Calculated properties

We ran rigid-ion Morse (force field) on Zr₃SiO₈ (space group P4̄3m) (+2.4% uniaxial strain along [110]) and found that its cell volume per atom is 10.9 Å3/atom.
We ran SevenNet-l3i5 (machine-learned potential) on ZrCu (space group R3̄m) (remark: doubtful: it relaxed to a cell whose proportions differ from the given one's by over 8%) and found that its cell volume per atom is 18.7 Å3/atom.
When anatase TiO₂ (+1% biaxial strain in the (001) plane) is calculated with GFN1-xTB (tight binding), the cell volume per atom is 10.2 Å3/atom. As measured, unstrained TiO2 (I41/amd) has a volume of 11.35 Å³/atom (298 K, diffraction).
We ran DFT-PBE on PrMnSb (space group Pnma) and found that its cell volume per atom is 24.2 Å3/atom.
We ran DFT-PBE on T2-MgAl2C2 (space group P-3m1) (+2.4% biaxial strain in the (0001) plane) and found that its cell volume per atom is 12.1 Å3/atom. In the lab, unstrained MgAl2C2 (P-3m1) shows a volume of 11.49 Å³/atom (298 K, diffraction).
When Sn₃S₂Se (space group P3̄m1) is calculated with DFT-PBEsol, the cell volume per atom is 24.5 Å3/atom.
We ran DFT-PBEsol on MgY₂O₄ (space group I4/mmm) and found that its cell volume per atom is 11.8 Å3/atom.
When Pd5PtGeSi2 (space group Amm2) is calculated with DFT (r2SCAN), the cell volume per atom is 14.7 Å3/atom.
We ran PET-OMAD-S (machine-learned potential) on Ba2LaNbS6 (space group C2/m) (-0.8% biaxial strain in the (001) plane) and found that its cell volume per atom is 26.1 Å3/atom.
We ran DFT (r2SCAN) on TiZrCN (space group R3m) and found that its cell volume per atom is 11.2 Å3/atom.
When SnGeSe₄ (space group P3̄m1) (-1.2% uniaxial strain along [0001]) is calculated with rev-vdW-DF2, the cell volume per atom is 24.2 Å3/atom.
When ZnF2 (space group P6222) is calculated with CHGNet 0.3.0 (machine-learned potential), the cell volume per atom is 22.4 Å3/atom. In experiments on ZnF2 (P42/mnm), the volume is 11.56 Å³/atom (293 K, diffraction).
We ran rev-vdW-DF2 on NiHg₄ (space group Im3̄m) (at 6 GPa) and found that its cell volume per atom is 21.4 Å3/atom.
When MgCo3Ni3Sn6 (space group Cmm2) is calculated with PET-OMat-S (machine-learned potential), the cell volume per atom is 16.5 Å3/atom.
We ran DFT (r2SCAN) on Sc₂AlN₃ (space group P3̄m1) and found that its cell volume per atom is 10.4 Å3/atom.
When Ba₂FeTaO₆ (space group Fm3̄m) is calculated with DFT-PBEsol, the cell volume per atom is 13.2 Å3/atom.
We ran DFT-PBEsol on NaLaTi₂S₆ (space group Amm2) (remark: doubtful: the cell isn't fully relaxed) and found that its cell volume per atom is 21.0 Å3/atom.
When beta-CsCl is calculated with DFT-PBEsol, the cell volume per atom is 41.1 Å3/atom. In experiments on CsCl (Fm-3m), the volume is 43.24 Å³/atom (diffraction).
When rock-salt ZrN (space group Fm-3m) is calculated with DFT (r2SCAN), the cell volume per atom is 12.0 Å3/atom. When it is measured, the volume is 11.99 Å³/atom (diffraction).
When γ-TiCu (space group P4/nmm) (at 16 GPa) is calculated with EAM (force field), the cell volume per atom is 13.2 Å3/atom. In the lab, TiCu (P4/nmm) at ambient pressure shows a volume of 14.22 Å³/atom (diffraction).
When PtTe2 (space group P-3m1) is calculated with r2SCAN+rVV10, the cell volume per atom is 25.1 Å3/atom. In experiments on PtTe2 (P-3m1), the volume is 24.43 Å³/atom (diffraction).
We ran DFT-PBE on PbSiGe₂ (space group P3m1) and found that its cell volume per atom is 27.1 Å3/atom.
We ran PET-MAD-S 1.6 (machine-learned potential) on Cs₂MgH₂F₂ (space group I4/mmm) and found that its cell volume per atom is 18.8 Å3/atom.
When Ag₄AsF (space group R3̄m) (at 5 GPa) is calculated with DFT-PBEsol, the cell volume per atom is 15.9 Å3/atom.
We ran DFT (r2SCAN) on GaAlInP3 (space group P3m1) and found that its cell volume per atom is 22.1 Å3/atom.
When Y₂AlN₃ (space group C2/m) is calculated with DFT (r2SCAN), the cell volume per atom is 13.0 Å3/atom.
We ran PET-OMAD-S (machine-learned potential) on Zr₄CN₃ (space group Cmmm) (-1% uniaxial strain along [001]) and found that its cell volume per atom is 12.0 Å3/atom.
We ran DFT (r2SCAN) on TiTaNbN₃ (space group C2/m) and found that its cell volume per atom is 10.3 Å3/atom.
We ran DFT (LDA) on CaBi₂Pb (space group P4/mmm) (+0.5% uniaxial strain along [100]) and found that its cell volume per atom is 28.5 Å3/atom.
When In₃Ga₂AlN₆ (space group P3m1) is calculated with GFN1-xTB (tight binding), the cell volume per atom is 14.9 Å3/atom.
When CuAu-I-type Ga₂SbAs is calculated with PET-OMat-S (machine-learned potential), the cell volume per atom is 26.9 Å3/atom.
We ran DFT-PBE on Ta₃V₃Ga₅ (space group P6₃/mmc) and found that its cell volume per atom is 16.2 Å3/atom.